Calculated properties

- MoTeO₆ (Pmn2₁), biaxially strained by -0.5% in the (010) plane: rev-vdW-DF2 average volume per atom 12.1 A^3/atom
- Mn₂ScLa₃O₈ (P4mm): PBE+U average volume per atom 14.3 A^3/atom
- Tl₂CuAgS₄ (I4̄): MACE-MPA-0 (machine-learned potential) bulk elastic modulus 47 GPa
- Ag₃Pd₃Mn₂ (I4mm): SevenNet-l3i5 (machine-learned potential) (remark: without LO-TO splitting) highest optical phonon frequency at Γ 210 cm⁻¹
- AlGa₂AuP₄ (Pm): PBE D(E) averaged from about 0.2 eV below to about 0.2 eV above EF 0.317 states/eV per atom
- L10 FePt (P4/mmm): LAK D(E) averaged from about 0.2 eV below to about 0.2 eV above EF 0.619 states/eV per atom, mean Fermi velocity ⟨vF⟩ 5.156 10⁵ m/s, spin polarization near the Fermi level -62.95 %, max. atomic spin moment ms 3.377 μ_B; vs experiment: ordered moment = 2.8 μB (for Fe, by neutron diffraction, on a bulk sample)
- NaSrLaWO6 (F-43m): PBE theoretical band-gap energy 2.52 eV
- MgZnO2 (P-4m2), -1% biaxial strain in the (001) plane: SevenNet-l3i5+D3(BJ) (machine-learned potential) energy relative to the unstrained structure 0.694 meV atom⁻¹, average in-plane normal stress (+ tensile, − compressive) -0.937 GPa
- Al₃Se₂S (Cm): LDA theoretical minimum direct band gap 1.451 eV
- MoSnS₄ (Imma): RPBE (remark: doubtful: it includes the strain energy of another functional's geometry) formation energy per atom -0.33 eV/atom
- Ru₂SrCaO₆ (Amm2): MACE-MPA-0 (machine-learned potential) lowest zone-centre optic mode frequency (negative when imaginary) 104.4 cm⁻¹
- HfTaCrN3 (Imm2): PBEsol average volume per atom 10.2 A^3/atom
- Pb₅S₂Se₃ (R3̄m): PET-OMat-S (machine-learned potential) formation energy per atom -0.56 eV/atom
- MgIr2O4 (Fd-3m): PBEsol (remark: without LO-TO splitting) highest optical phonon frequency at Γ 570 cm⁻¹
- PdCoK₂F₆ (P4/mmm): PBEsol (remark: doubtful: a missing or small moment may come from starting with too little spin, or none) net magnetic moment μ 0.26 μB per atom
- ZnCdMg₄As₄ (Pm): PBEsol average volume per atom 20.6 A^3/atom
- HfSiO₄ (Pmmm), at 5 GPa: rSCAN mh* (harmonic average over directions) 2.205 m_e
- PbSi₅Ge₆ (C2): PET-OMAD-S (machine-learned potential) (remark: without LO-TO splitting) highest optical phonon frequency at Γ 391 cm⁻¹
- TiSnBa₂O₆ (Fm3̄m), uniaxial strain ∥ [110]: -1%: PBEsol theoretical minimum direct band gap 2.990 eV
- Al₇Cu₂Ru₅ (P4/mmm), ε_biax = +2.4% in the (001) plane, all other strains zero: PBEsol energy relative to the unstrained structure 19.18 meV atom⁻¹, average in-plane normal stress (+ tensile, − compressive) 9.362 GPa
- Li3Ti2SbO6 (C2/m): PBE calculated density 4.294 g/cc, average nearest-neighbor distance 2.062 Å, cell length a 5.322 Å, b-axis lattice constant 9.622 Å, unit-cell parameter c 5.269 Å, conventional unit cell angle β 106.6 degrees
- Al₅In₂AsSb₄P₂ (Cm): HSE06+D3(BJ)-ATM theoretical band-gap energy 1.23 eV
- KBiZr2O6 (Pmm2), at 5 GPa: PBE cell length a 4.092 Å, b-axis lattice constant 8.325 Å, unit-cell parameter c 4.187 Å, calculated density 6.130 g/cc, average nearest-neighbor distance 2.143 Å, minimum first-shell distance around O 1.983 Å
- PbPd₅Ge (R3m): PBE formation energy per atom -0.16 eV/atom